Calculated properties

[r²SCAN] BaMg2O3 [Immm]: atomic volume = 13.2 Å3/atom
[HSE06] orthorhombic Zn₂Si [Immm]: atomic volume = 15.6 Å3/atom
[EAM (force field)] tetragonal TaCu₃ [P4/mmm] (remark: doubtful: it relaxed to a cell whose proportions differ from the given one's by over 8%): atomic volume = 13.1 Å3/atom
[PET-MAD-S 1.6 (machine-learned potential)] orthorhombic LaScO₃ [Pnma], -1.2% [010] uniaxial strain: atomic volume = 13.2 Å3/atom [expt.: unstrained LaScO3 (Pnma): volume = 13.31 Å³/atom (diffraction)]
[r²SCAN] Sr2Al2Si2PN5 [P1]: atomic volume = 13.8 Å3/atom
[HISS] rhombohedral MnPtF₆ [R-3]: atomic volume = 14.3 Å3/atom [expt.: volume = 13.30 Å³/atom (diffraction)]
[GGA-PBEsol] rhombohedral ordered CdIn₁.₅Al₀.₅O₄ [R-3m]: atomic volume = 13.0 Å3/atom
[optB88-vdW] tetragonal Hf₃C₂N [I4/mmm]: atomic volume = 12.3 Å3/atom
[r²SCAN] tetragonal BeCdO₂ [I-42d], under 6 GPa pressure: atomic volume = 10.0 Å3/atom
[PET-OMat-S (machine-learned potential)] monoclinic ordered Cs₃AuI₀.₅Br₁.₅ [C2]: atomic volume = 52.6 Å3/atom
[MACE-MPA-0 (machine-learned potential)] cubic NdNi₄Ag [F-43m]: atomic volume = 14.9 Å3/atom
[r²SCAN] tetragonal Mg₂SiTe₄ [I-42m]: atomic volume = 34.7 Å3/atom
[r2SCAN+D3(BJ)-ATM] Fr2AgBiBr5Cl [I4mm]: atomic volume = 35.4 Å3/atom
[HISS] hexagonal HfPtAl [P6₃/mmc]: atomic volume = 17.2 Å3/atom
[GGA-PBEsol] cubic perovskite BaTiO₃: atomic volume = 12.5 Å3/atom [expt.: volume = 12.86 Å³/atom (diffraction)]
[r²SCAN] Sr3CuAg2As3 [R32], -2% biaxial strain in the (10-10) plane: atomic volume = 23.7 Å3/atom